Computed values

When NbRe (Cmme) is calculated with optB88-vdW, the DOS within ~0.2 eV of E_F is 0.823 states/eV per atom and the mean carrier speed at the Fermi energy is 5.203 10⁵ m/s.
When matlockite-type PbFBr (on the lattice of BaFBr) is calculated with hybrid DFT (HSE06), the calculated bandgap is 3.36 eV.
We ran PBE+D3(BJ) on zinc germanium nitride (ZnGeN2) (R-3m) and found that its hole effective mass (harmonic mean over directions) is 0.618 m0.
When plattnerite (lead dioxide) is calculated with DFT-PBEsol, the mass per unit volume is 9.306 g/cm^3, the mean nearest-neighbour (NN) spacing is 2.174 Å, the lattice constant a is 4.999 Å, the unit cell dimension c is 3.416 Å and the average distance from the Pb site to its 6 nearest neighbors is 2.181 Å. In the lab, it shows a density of 9.375 g/cm³ (β, single crystal) and a = 4.958, c = 3.388 Å (diffraction).